First-principles data

Sc2O3 in P-3m1 by MS2 -> calculated minimum vertical band gap 4.365 eV [observed: Sc2O3 (Ia-3): band gap = 6.0 eV (approximate)]
TiSi2C3 in P3m1, -2.25% biaxial strain in the (0001) plane by DFT-HSE06 -> calculated minimum vertical band gap 1.763 eV
ZrRbCsF6 in P-3m1, +0.75% uniaxial strain along [1-100] by HSE06@PBE -> calculated minimum vertical band gap 9.535 eV
SnO, freestanding sheet, on the lattice of CdO by DFT-HSE06 -> calculated minimum vertical band gap 3.179 eV
Sn2ZnCdO6 in R3 by HSE06+D3(BJ) -> calculated minimum vertical band gap 2.835 eV
SrCaO4 in I422 by HSE06@PBE -> calculated minimum vertical band gap 5.202 eV
olivine Mg2SiO4, at 3 GPa by HSE06@PBE -> calculated minimum vertical band gap 6.796 eV [observed: Mg2SiO4 (forsterite, Pnma) at ambient pressure: band gap = 8.4 eV (single crystal)]
HfGeO4 in P-4m2, at 8 GPa by PBE0@PBE -> calculated minimum vertical band gap 3.336 eV
Ti2YKO6 in P4/mmm, at 3 GPa by DFT-PBE -> calculated minimum vertical band gap 2.057 eV
ScInN2 in P3m1, at 3 GPa by DFT-HSE06 -> calculated minimum vertical band gap 2.608 eV
GaIn2ScN4 in P3m1 by GW (G0W0 from PBEsol) -> calculated minimum vertical band gap 1.285 eV
Hg2STe in P3m1, +2% uniaxial strain along [0001] by PBE0 (remark: doubtful: the run may have ended in a false, metastable or unconverged electronic or spin state) -> calculated minimum vertical band gap 0.501 eV
β-SiC by PBE0@PBE -> calculated minimum vertical band gap 6.409 eV [observed: smallest direct gap = 6.0 eV (3C, 298 K)]
SnSi3 in P3m1 by DFT-HSE06 -> calculated minimum vertical band gap 0.652 eV
Ga2InP3 in P3m1 by r2SCAN0 -> calculated minimum vertical band gap 2.856 eV
layered hexagonal AlN by B3LYP -> calculated minimum vertical band gap 5.202 eV [observed: AlN (F-43m): smallest direct gap = 5.93 eV (film, spectroscopic ellipsometry)]